post-perovskite CaIrO3 by revPBE -> elastic stiffness coefficient c33 310 GPa, elastic stiffness coefficient c44 50.9 GPa, elastic stiffness coefficient c66 59.6 GPa
stibnite Sb2S3 by PBE+D3 -> elastic stiffness coefficient c33 61.5 GPa, elastic stiffness coefficient c44 34.6 GPa, elastic stiffness coefficient c66 9.9 GPa
cubic BaTiO3 (space group Pm-3m) by revPBE+D3 -> elastic stiffness coefficient c33 297 GPa, elastic stiffness coefficient c44 123 GPa, elastic stiffness coefficient c66 123 GPa [experiment: C44 119 GPa (cubic)]
Cr2GeC MAX phase (space group P63/mmc) by vdW-DF-cx -> elastic stiffness coefficient c33 358 GPa, elastic stiffness coefficient c44 104 GPa, elastic stiffness coefficient c66 82.1 GPa
Ba4Ru3O10 (space group Cmce) by PBE0 -> elastic stiffness coefficient c33 159 GPa, elastic stiffness coefficient c44 53.7 GPa, elastic stiffness coefficient c66 45.9 GPa
C15 ZrMo2 (space group Fd-3m) by vdW-DF-cx -> elastic stiffness coefficient c33 271 GPa, elastic stiffness coefficient c44 66.1 GPa, elastic stiffness coefficient c66 66.1 GPa
tetragonal spinel Mn3O4 by r²SCAN -> elastic stiffness coefficient c33 166 GPa, elastic stiffness coefficient c44 50.2 GPa, elastic stiffness coefficient c66 25.7 GPa
pyrite FeS2 by OFR2 -> elastic stiffness coefficient c33 419 GPa, elastic stiffness coefficient c44 118 GPa, elastic stiffness coefficient c66 118 GPa [experiment: C44 105.4 GPa (pyrite, single crystal, approximate, bending and torsion)]
2H-GaS by r²SCAN -> elastic stiffness coefficient c33 16.1 GPa, elastic stiffness coefficient c44 5.2 GPa, elastic stiffness coefficient c66 44.0 GPa [experiment: C33 36.4 GPa (β, neutron scattering), C44 12 GPa (single crystal), C66 44.3 GPa (Brillouin scattering by Polian et al.)]
LiCrGe2O6 (space group P21/c) by r2SCAN0 -> elastic stiffness coefficient c33 186 GPa, elastic stiffness coefficient c44 69.8 GPa, elastic stiffness coefficient c66 79.7 GPa
DyVO4 (space group I41/amd) by BLYP -> elastic stiffness coefficient c33 283 GPa, elastic stiffness coefficient c44 44.2 GPa, elastic stiffness coefficient c66 19.9 GPa [experiment: C66 15 GPa (tetragonal I4_1/amd, 298 K, Brillouin scattering)]
Mn2Al3Si3O11(OH)3 (space group P21/m) by r2SCANh -> elastic stiffness coefficient c33 289 GPa, elastic stiffness coefficient c44 68.5 GPa, elastic stiffness coefficient c66 95.1 GPa